Simulation summary

vacancy-ordered double perovskite Cs2SnCl6 in Fm-3m, (111) surface, 6.0 Å film; DFT-PBEsol; ionization energy 6.85 eV
AlTlPAs(112̄0) surface in P3m1, 8.2 Å thick; DFT-PBEsol; ionization energy 5.18 eV
Al₂PAs(112̄0) surface in R3m, 3.9 Å thick; WC; ionization energy 6.05 eV
WTe2, sheet; DFT-HSE06; ionization energy 5.01 eV
Mo3Te5Se, sheet; DFT-PBEsol (remark: doubtful); ionization energy 4.90 eV
zinc-blende ZnS(110) surface in F4̄3m, 11.4 Å thick; DFT-PBEsol; ionization energy 6.03 eV; vs expt.: ionisation energy 7.5 eV ((110) face, photoemission)
SnPb₂Se₂Te(110) surface in I4/mmm, 9.2 Å thick; DFT (LDA); ionization energy 4.27 eV
wurtzite ZnSe in P63mc, (10-10) surface, 6.9 Å film; PBE+U; ionization energy 5.87 eV; vs expt.: ZnSe (F-43m): ionisation energy 6.76 eV
AlN (aluminum nitride), film, in (110) orientation,, thickness ≈ 11 Å; PW91; ionization energy 5.58 eV
Al₂GaAs₃, film, in (100) orientation,, ~8 Å slab cut parallel to {110} of the cubic parent structure, with Sb occupying the outermost As sites; DFT-r2SCAN; ionization energy 4.87 eV
rutile-type magnesium hydride(100) surface, 20.1 Å thick; DFT-HSE06; ionization energy 6.80 eV
B₆P (boron subphosphide) in R3̄m, (0001) face, 7.9 Å thick; DFT (LDA); ionization energy 5.57 eV
Al₂Ga₃P₅(112̄0) surface in R3m, 3.9 Å thick; DFT-r2SCAN; ionization energy 5.98 eV
InLiBr₂I₂ in P2/m, 2D form, 1-layer-thick film; HSE06@PBE (remark: doubtful: the step to a band edge, which was taken from another method's bands, may not hold here); ionization energy 7.24 eV
Ga₃P₂As(010) surface in Imm2, 17.8 Å thick; SCAN; ionization energy 5.36 eV
Sb4Se3Te3, Bi substituting for Te (site 2 of 3) in a sheet, 8.33% Bi; DFT-HSE06 (remark: doubtful); ionization energy 5.21 eV